Computed values

Nb3Co3GeSi2 (space group P-6)
functional: WC
magnetic moment per atom: 0.1 μB/atom

Fe3CoS2Se2 (space group Pm), -2% [100] uniaxial strain
functional: PET-OMat-S (machine-learned potential)
volume: 13 A^3/atom

Ge3Hf3N8 (space group P-6)
functional: PBEsol
harmonic mean of the directional hole effective masses: 1.216 m_0

ordered W0.5Mo0.5SeTe (space group P3m1)
functional: PBE+D3(BJ)
volume: 22 A^3/atom

AgCuS (space group Cmcm), +1.2% [100] uniaxial strain
functional: r2SCAN
calculated E_g^dir: 0.617 eV
lab value: unstrained AgCuS (room-temperature orthorhombic (beta), Cmc21): band gap 0.9 eV (optical diffuse reflectance)

ordered Hg0.5Zn0.5Se0.5Te0.5 (space group R3m)
functional: PBEsol
stiffness matrix element C44: 16.11 GPa
Voigt-Reuss-Hill Poisson ratio ν_VRH: 0.343
polycrystalline longitudinal sound velocity: 3.204 km s⁻¹
transverse sound velocity v_t of the polycrystalline aggregate: 1.566 km s⁻¹
Θ_D (elastic): 171.8 K

Ta2NbGe6 (space group C222), +2% equibiaxial strain in (010)
functional: PET-OMat-S (machine-learned potential)
total energy per atom referenced to zero strain: 12.76 meV per atom
mean in-plane stress (negative in compression): 6.102 GPa

CdMnTe2 (space group P4/mmm)
functional: r2SCAN
remark: not the ground state; doubtful: it includes the strain energy of another functional's geometry
total-energy difference E − E_R3m: 133.6 meV per atom

CoPd2Ni (space group P4/mmm), +1.5% equibiaxial strain in (110)
functional: EAM (force field)
total energy per atom referenced to zero strain: 4.725 meV per atom
mean in-plane stress (negative in compression): 3.814 GPa

CdZnGeO4 (space group Imma), +1% biaxial strain in the (010) plane
functional: PBEsol
volume: 12 A^3/atom

ordered In0.5Ga0.25Al0.25N (space group P3m1), +1.2% [0001] uniaxial strain
functional: PET-MAD-S 1.6+D3(BJ) (machine-learned potential)
total energy per atom referenced to zero strain: 1.747 meV per atom
uniaxial stress σ (positive in tension): 3.518 GPa

ordered In0.5Ga0.5S0.5Se0.5, 2D slab
functional: LDA
average electron effective mass: 0.19 m_0

RbV3NbO9 (space group Pmn2_1)
functional: r2SCAN
largest atomic spin magnetic moment: 1.090 μ_B

ordered Zr0.5Ti0.5CrFe (space group Amm2), -2% equibiaxial strain in (010)
functional: PET-OMat-S (machine-learned potential)
volume: 13 A^3/atom

SnSiGe2 (space group P3m1), +1.6% biaxial strain in the (0001) plane
functional: LDA
total energy per atom referenced to zero strain: 5.410 meV per atom
mean in-plane stress (negative in compression): 2.131 GPa

HfMoN2 (space group P-6m2)
functional: PBE
DOS near E_F (about ±0.2 eV): 0.607 states/eV per atom
mean Fermi velocity ⟨v_F⟩: 2.821 10⁵ m/s